NaCrSe2 (R-3m), +1.5% strain along the [1-100] axis, no transverse cell relaxation by LDA (remark: doubtful) => mean electron mass 0.34 electron masses
wurtzite MgTe by PBEsol+D3 => shear modulus (Hill average) 10.28 GPa, Young's modulus (Hill average) 28.35 GPa, elastic constant C11 55.03 GPa, elastic constant C12 34.64 GPa, elastic constant C13 29.36 GPa
rock salt HfC (Fm-3m), under biaxial strain of +1% in the (001) plane by PBE => theoretical band gap 0.00 eV
Zn4SSe3 (P1), Cm chemical order, 42% hetero-pairs by MACE-MPA-0+D3(BJ) (machine-learned potential) => volume 22.0 Å³ per atom
tetragonal WO3 (P4/nmm), +1% strain applied along the [110] axis by r2SCAN => theoretical band gap 0.57 eV [expt.: unstrained WO3 (P21/c): band gap = 2.75 eV]
Cu2FeSnS4 (Fmm2), +1.5% uniaxial strain along [100], other dimensions held by PBEsol => largest spin moment on one atom 3.008 μB, energy relative to the unstrained cell 1.521 meV/atom, uniaxial stress, positive in tension 1.871 GPa
Ti2CN (R-3m), -2% biaxial strain in the (0001) plane by CHGNet 0.3.0 (machine-learned potential) => volume 9.7 Å³ per atom
dhcp Mg, input structure in space group P63/mmc by PBEsol => bulk modulus 37 GPa [expt.: Mg (hcp, P63/mmc): bulk modulus = 35.6 GPa (298 K, annealed)]
Zr3Ti3Hg2 (R32) by vdW-DF-C09 (remark: without LO-TO splitting) => top optical phonon 300 cm⁻¹
CdZnGa4O8 (C2/m), under biaxial strain of -1% in the (001) plane by PBE+D3 => theoretical smallest direct gap 0.775 eV
tetragonal NbRu, under 6 GPa pressure by PET-OMat-S (machine-learned potential) => volume 15.7 Å³ per atom [expt.: NbRu (P4/mmm) at ambient pressure: volume = 15.21 Å³/atom (diffraction)]
Sc2CuSiN4 (P-6m2) by SCAN => density of states within about 0.2 eV of the Fermi level 0.475 states/eV per atom
tetragonal La2CoO4 (I4/mmm), under biaxial strain of -2% in the (110) plane by PBE => net moment 0.22 μB per atom
TaNb3P4 (C2), +0.75% uniaxial strain along [100] by WC => energy relative to the unstrained cell 1.006 meV/atom, uniaxial stress, positive in tension 2.829 GPa
Mg5ZnO6 (Cmmm) by LAK => theoretical band gap 3.82 eV
Ba3CdTa2O9 (P-3m1), under biaxial strain of +1.5% in the (0001) plane by PBE => lattice constant a 6.040 Å, lattice constant c 7.276 Å, density 7.443 g/cm³, mean distance to the nearest neighbour 2.209 Å, shortest distance from Ba to its first shell of neighbours 2.952 Å, longest distance from Ba to its first shell of neighbours 3.026 Å [expt.: unstrained Ba3CdTa2O9 (P-3m1): a = 5.871, c = 7.242 Å (powder XRD)]
Li7TaO6 (R3), +0.75% strain applied along the [1-100] axis by PET-OMat-S (machine-learned potential) => energy relative to the unstrained cell 0.209 meV/atom, uniaxial stress, positive in tension 0.929 GPa
NiB (Pnma) by PBE => density of states at the Fermi level 0.389 states/eV per atom
GePtS2Se2 (P3m1), under biaxial strain of -1.5% in the (0001) plane by optB88-vdW (remark: doubtful: the average over energy may be far from the value at the Fermi level itself, and can even change the other way) => density of states within about 0.4 eV of the Fermi level 0.173 states/eV per atom
SiC7 (P-43m) by PET-OMat-S (machine-learned potential) => volume 6.9 Å³ per atom
YGdO3 (P3m1), +1% strain applied along the [1-100] axis by PBEsol => largest spin moment on one atom 6.774 μB, energy relative to the unstrained cell 0.436 meV/atom, uniaxial stress, positive in tension 0.788 GPa
CdZnW2O8 (P2), +3% strain applied along the [010] axis by LDA => longest distance from Zn to its first shell of neighbours 2.313 Å, mean transverse strain -0.941 %
CoZnSn8 (C222) by PET-OMat-S (machine-learned potential) => volume 24.4 Å³ per atom
ThSbTe (P4/nmm), biaxially strained by +2% in the (100) plane, cell otherwise fixed by r2SCAN (remark: doubtful) => density of states within about 0.2 eV of the Fermi level 0.445 states/eV per atom